{"formula": "monoclinic STeW", "sg": "Pm, no. 6", "xc": "r2SCAN+D3(BJ)", "mean atomic volume [A^3/atom]": 21.8}
{"formula": "rhombohedral RhSb3Se8", "sg": "R-3m, no. 166", "xc": "rev-vdW-DF2", "mean atomic volume [A^3/atom]": 25.0}
{"formula": "triclinic Cu4Ge2S4Se3TeZn2", "sg": "P1, no. 1", "xc": "r2SCAN", "mean atomic volume [A^3/atom]": 20.7}
{"formula": "orthorhombic Al3InO4", "sg": "Amm2, no. 38", "xc": "HSE06", "mean atomic volume [A^3/atom]": 14.0}
{"formula": "AgSbS2", "sg": "P4mm", "observed": "AgSbS2 (C2/c): volume 23.17 Å³/atom (diffraction)", "xc": "rMS-RPBEl", "mean atomic volume [A^3/atom]": 22.6}
{"formula": "Sc3As2Te", "sg": "C2/m", "xc": "r2SCAN+SOC", "mean atomic volume [A^3/atom]": 22.1}
{"formula": "tetragonal Hf4N5Ti", "sg": "I4/m, no. 87", "xc": "PET-OMat-S (machine-learned potential)", "mean atomic volume [A^3/atom]": 11.3}
{"formula": "monoclinic Ag2Co8Nb5Ti", "sg": "P2/m, no. 10", "xc": "PBEsol", "mean atomic volume [A^3/atom]": 13.5}
{"formula": "monoclinic Rh5Sn", "sg": "C2/m, no. 12", "xc": "PET-OMat-S (machine-learned potential)", "mean atomic volume [A^3/atom]": 15.0}
{"formula": "hexagonal CW", "sg": "P-6m2, no. 187", "observed": "volume 10.38 Å³/atom (diffraction)", "xc": "r2SCAN", "mean atomic volume [A^3/atom]": 10.5}
{"formula": "triclinic InS3SbSe", "sg": "P1, no. 1", "xc": "HSE06", "mean atomic volume [A^3/atom]": 30.8}
{"formula": "monoclinic CaCl2O2Pb2", "sg": "C2/m, no. 12", "xc": "rVV10", "mean atomic volume [A^3/atom]": 22.9}
{"formula": "tetragonal Ba4F4Na4SSe3", "sg": "I4mm, no. 107", "xc": "PBEsol", "mean atomic volume [A^3/atom]": 23.2}
{"formula": "tetragonal Co2MoPt", "sg": "I-4m2, no. 119", "xc": "MACE-MPA-0 (machine-learned potential)", "mean atomic volume [A^3/atom]": 13.1}
{"formula": "orthorhombic Cu2KNaS2", "sg": "Imm2, no. 44", "xc": "PET-MAD-S 1.6+D3(BJ) (machine-learned potential)", "mean atomic volume [A^3/atom]": 19.3}
{"formula": "tetragonal AgGaMg2Se4", "sg": "I-42m, no. 121", "xc": "PBEsol", "mean atomic volume [A^3/atom]": 25.2}
{"formula": "tetragonal AlGaSe4Te", "sg": "I-4, no. 82", "xc": "PBEsol", "mean atomic volume [A^3/atom]": 25.1}
{"formula": "Li6TaNb4VCo6Al6", "sg": "P1", "xc": "SG4", "mean atomic volume [A^3/atom]": 13.0}
{"formula": "tetragonal Ge3Si2", "sg": "I41/amd, no. 141", "xc": "PET-OMat-S (machine-learned potential)", "mean atomic volume [A^3/atom]": 22.3}
{"formula": "Fe5CoAl6", "sg": "Cmmm", "xc": "PBEsol", "mean atomic volume [A^3/atom]": 11.5}
{"formula": "monoclinic Li2MgS4Sn", "sg": "Pc, no. 7", "xc": "SevenNet-0 (machine-learned potential)", "mean atomic volume [A^3/atom]": 22.9}
{"formula": "hexagonal Ga3La3Rh2", "sg": "P-62m, no. 189", "xc": "HSE06", "mean atomic volume [A^3/atom]": 23.3}
{"formula": "orthorhombic P2Pd8Zn3", "sg": "Cmmm, no. 65", "xc": "PET-OMAD-S (machine-learned potential)", "remark": "doubtful: it relaxed to a cell whose proportions differ from the given one's by over 8%", "mean atomic volume [A^3/atom]": 14.8}
{"formula": "orthorhombic Ba4Bi2CaN2Sr", "sg": "Cmmm, no. 65", "xc": "PBEsol", "mean atomic volume [A^3/atom]": 30.4}
{"formula": "Zr3CoGe2", "sg": "Pnma", "xc": "PET-OMat-S (machine-learned potential)", "mean atomic volume [A^3/atom]": 18.5}
{"formula": "orthorhombic GaGeInTe3", "sg": "Fmm2, no. 42", "xc": "r2SCAN+SOC", "mean atomic volume [A^3/atom]": 28.2}
{"formula": "cubic IrRuScZr", "sg": "F-43m, no. 216", "xc": "optB88-vdW", "mean atomic volume [A^3/atom]": 17.1}
{"formula": "GaLiO6Si2 clinopyroxene", "sg": "C2/c, no. 15", "observed": "volume 10.21 Å³/atom (diffraction)", "xc": "HSE06", "mean atomic volume [A^3/atom]": 10.2}
{"formula": "tetragonal BaSe2Zn", "sg": "P42/m, no. 84", "xc": "LDA", "mean atomic volume [A^3/atom]": 33.0}
{"formula": "Li5SbO5", "sg": "C2/m", "observed": "volume 9.64 Å³/atom (diffraction)", "xc": "HSE06", "mean atomic volume [A^3/atom]": 9.7}
{"formula": "monoclinic Pb4SSe2Sn4Te5", "sg": "C2/m, no. 12", "xc": "PET-OMAD-S (machine-learned potential)", "mean atomic volume [A^3/atom]": 30.1}
{"formula": "monoclinic Co3Ge4Mo4Ni", "sg": "Pm, no. 6", "xc": "PET-OMat-S (machine-learned potential)", "mean atomic volume [A^3/atom]": 13.5}